| crystal | space group | case | functional | remark | result | experiment |
|---|---|---|---|---|---|---|
| tetragonal ZrTiSn (100) | I4/mmm | film thickness 5.9 Å | HISS | doubtful | largest on-site spin moment 1.749 μ_B | - |
| trigonal Mn3FeSe4F4 | P3m1 | - | r2SCAN+rVV10 | - | magnetic moment per atom 1.4 μ_B/atom | - |
| MgLa2CBi | P4/mmm | - | DFT-HSE06 | - | mean density of states in a window of roughly ±0.4 eV centred on EF 0.357 states/eV per atom | - |
| In3Al2N3P2 | Cm | (010) surface, 5.4 Å film | DFT-r2SCAN | - | average nearest-neighbor distance 2.047 Å; film thickness measured between the outermost atomic centers 4.466 Å; closest atom–atom distance 1.797 Å | - |
| monoclinic ordered PtSSe0.5Te0.5 | Cm | Cr substituting for Pt (next to 1 S, 2 Se and 3 Te), substituted fraction x = 1/12 | DFT (LDA) | - | mean density of states in a window of roughly ±0.4 eV centred on EF 0.224 states/eV per atom; spin polarisation in the vicinity of the Fermi level 7.77 %; net spin magnetization integrated over the cell 2.91 μ_B; largest on-site spin moment 2.804 μ_B | - |
| tetragonal CaFePN (100) | P4/nmm | film thickness 3.6 Å | DFT-r2SCAN | doubtful | γ_surf 1.6 J/m² | - |
| NbRh5 | Cmmm | - | PET-OMAD-S (machine-learned potential) | - | ΔEf -0.3 eV atom⁻¹ | - |
| tetragonal MgSc2Sn | P4/mmm | neutral Mg-on-Sc antisite defect, 32 atoms per supercell, pure elements as reference | DFT-HSE06 | doubtful: it includes the strain energy of another functional's geometry | ΔEf 0.3 eV | - |
| orthorhombic Cd2ZnSeTe2 (010) | Cmc2_1 | film thickness 3.8 Å | DFT-HSE06 | - | γ_surf 0.2 J/m² | - |
| cubic NaBaCoH6 | F-43m | Ca substituting for Ba, substituted fraction x = 1/4 | PBEsol+DMFT | - | largest long-lived d-shell local moment in the paramagnetic state 0.000 μ_B; instantaneous d-shell moment (maximum over sites) 1.186 μ_B | - |
| cubic IrSn2 | Fm-3m | Bi substituting for Sn, substituted fraction x = 1/16 | optB88-vdW | - | mean density of states in a window of roughly ±0.4 eV centred on EF 0.436 states/eV per atom | - |
| orthorhombic Zn3Ga2Si3N8 | Cmm2 | neutral Zn-on-Ga antisite defect (next to 2 N), 32 atoms per supercell, pure elements as reference | DFT-r2SCAN | doubtful | ΔEf 1.3 eV | - |
| trigonal MgLaNi2Si2 (11-20) | P-3m1 | film thickness 4.1 Å | PBEsol+DMFT | - | computed band gap Eg 0.0 eV | - |
| monoclinic ordered BiSbSe0.5Te2.5 | C2/m | neutral Bi vacancy defect, 30 atoms/cell | HSE06+D3(BJ) | - | computed largest Eg near the Fermi energy 0.311 eV; computed energy separation between the highest filled and lowest empty states 0.000 eV | - |
| tetragonal BaSrYTaO6 | I-4 | - | DD-r2SCANH | - | computed band gap Eg 6.1 eV | - |
| 6H-BaFeO3 | P63/mmc | neutral Ba vacancy (site 1 of 2), 30-atom cell | DFT-r2SCAN | doubtful: the average over energy may be far from the value at the Fermi level itself, and can even change the other way | mean density of states in a window of roughly ±0.4 eV centred on EF 0.098 states/eV per atom; spin polarisation in the vicinity of the Fermi level -89.71 % | - |
| orthorhombic Co2Pt6Ni (010) | Fmmm | film thickness 22.5 Å | BEEF-vdW | doubtful: it includes the strain energy of another functional's geometry | γ_surf 1.6 J/m² | - |
| Ba4Zn3AgPb4 | Imm2 | - | DFT-PBEsol | - | ρ 7.276 g/cc; average nearest-neighbor distance 3.038 Å; unit-cell parameter a 4.753 Å; unit-cell edge length b 19.44 Å; cell parameter along the c axis 8.308 Å; mean nearest-neighbour (NN) distance of zinc for a coordination number of 3 2.742 Å | - |
| orthorhombic Ag7Cu (100) | Cmmm | film thickness 11.7 Å | DFT-r2SCAN | - | average nearest-neighbor distance 2.740 Å; film thickness measured between the outermost atomic centers 11.17 Å; closest atom–atom distance 2.658 Å | - |
| TaSe2 | P-6m2 | sheet, 4 layers | rVV10 | - | cleavage energy Ecl 0.5 J/m² | - |
| Mg4STe3 | Pmm2 | neutral Te vacancy (site 1 of 2), 32-atom cell, from the pure elements | mBEEF | - | ΔEf 4.0 eV | - |
| monoclinic AgCu2O4 | C2/c | F substituting for O, substituted fraction x = 1/16 | SevenNet-0 (machine-learned potential) | - | energy of substitution -1.5 eV | - |
| AlN | F-43m | - | AFQMC | - | mean atomic volume 11 Å^3/atom | AlN (P63mc): volume 10.43 Å³/atom (diffraction) |
| monoclinic W2Mo9 | C2/m | - | DFT-r2SCAN | - | unit-cell parameter a 9.975 Å; unit-cell edge length b 3.163 Å; cell parameter along the c axis 11.38 Å; ρ 11.81 g/cc; average nearest-neighbor distance 2.733 Å; lattice angle β of the conventional cell 105.2 ° | - |
| trigonal SnPt3S4Se4 | P3m1 | neutral Sn vacancy defect, 48 atoms per supercell, pure elements as reference | r2SCAN+D3(BJ) | - | ΔEf 5.8 eV | - |
| Zr2Hf2S6TeSe | Cm | - | rev-vdW-DF2 | - | mean atomic volume 24 Å^3/atom | - |
| tetragonal TiMo2Al2 | P4/mbm | - | r2SCAN-L | - | mean density of states in a window of roughly ±0.4 eV centred on EF 0.409 states/eV per atom | - |
| Zn2ZrGe2 | Cmcm | (110) surface, 11.2 Å film | DFT-PBEsol | - | electron work function 4.5 eV | - |
| tetragonal Ti2MoAl5 | P4/mmm | neutral Mo vacancy defect, 32 atoms/cell | DFT-r2SCAN | - | mean density of states in a window of roughly ±0.4 eV centred on EF 0.574 states/eV per atom | - |
| rhombohedral LaBiAl2O6 | R3 | - | DFT-HSE06 | - | computed largest Eg near the Fermi energy 4.695 eV; computed energy separation between the highest filled and lowest empty states 4.695 eV | - |
| tetragonal Cs2CaCl2I2 | I4/mmm | - | PET-OMat-S (machine-learned potential) | - | softest optical mode frequency at q = 0 (negative if unstable) 27.64 cm⁻¹ | - |
| monoclinic Hf10Pd5Pt | Cm | pair in the far arrangement | DFT-r2SCAN | - | mean density of states in a window of roughly ±0.4 eV centred on EF 0.702 states/eV per atom; binding energy Eb of the defect pair (negative for attraction) 0.009 eV | - |